First-principles data

Calculations on AlCr$_4$CuS$_8$ (F-43m) (at 8 GPa) with SCAN yield a highest spin moment of any atom of 2.903 Bohr magnetons. Experimentally, AlCr4CuS8 (F-43m) at ambient pressure has an ordered moment of 2.2 μB (for Cr, 2 K, powder neutron diffraction). Calculations on HfO$_4$V (Pc) (spins ferromagnetic) with r2SCAN meta-GGA yield a highest spin moment of any atom of 0.787 Bohr magnetons. With DFT (PBEsol), we obtain for Cr2O3 (R-3c) (-3% biaxial strain in the (0001) plane) a highest spin moment of any atom of 2.330 Bohr magnetons, an energy relative to the unstrained structure of 13.10 meV/atom and an average in-plane normal stress (+ tensile, − compressive) of -7.252 GPa. In experiments on unstrained Cr2O3 (corundum, R-3c), the ordered moment is 2.8 μB (for Cr, neutron diffraction). With vdW-DF-cx, we obtain for TiHf2NbO8 (P2) (+0.75% uniaxial strain along [010]) a highest spin moment of any atom of 0.408 Bohr magnetons. With DFT (PBE), we obtain for B$_2$CrY (P6$_3$/mmc) a highest spin moment of any atom of 0.000 Bohr magnetons. Calculations on Ba$_2$CrGaO$_5$ (Imma) with PBE+U yield a highest spin moment of any atom of 2.940 Bohr magnetons. Calculations on MnNaO$_6$Si$_2$ (C2/c) with r2SCAN meta-GGA yield a highest spin moment of any atom of 3.750 Bohr magnetons. Calculations on ordered CrAl$_{0.5}$Ga$_{0.5}$O$_3$ (R3) with DFT (PBEsol) (remark: not the ground state) yield a highest spin moment of any atom of 2.800 Bohr magnetons. Calculations on rhombohedral bismuth iron oxide (+3% biaxial strain in the (0001) plane) with DFT (PBE) yield a highest spin moment of any atom of 3.725 Bohr magnetons, an energy relative to the unstrained structure of 18.31 meV/atom and an average in-plane normal stress (+ tensile, − compressive) of 7.497 GPa. Measurements on BiFeO3 (R3c) find an ordered moment of 3.9 μB (for Fe, give or take 0.2, including the spin that spreads onto neighbouring oxygen, at 5 K, by inelastic neutron scattering, on a single crystal). Calculations on HfTiV2O8 (Imm2) with HSE06 hybrid DFT yield a highest spin moment of any atom of 0.789 Bohr magnetons. With r2SCAN meta-GGA, we obtain for Ca$_2$FeGe$_2$O$_7$ (P-42$_1$m) a highest spin moment of any atom of 3.590 Bohr magnetons. With PBE+U, we obtain for LiMnO$_4$Rb$_3$ (C2/c) a highest spin moment of any atom of 3.770 Bohr magnetons.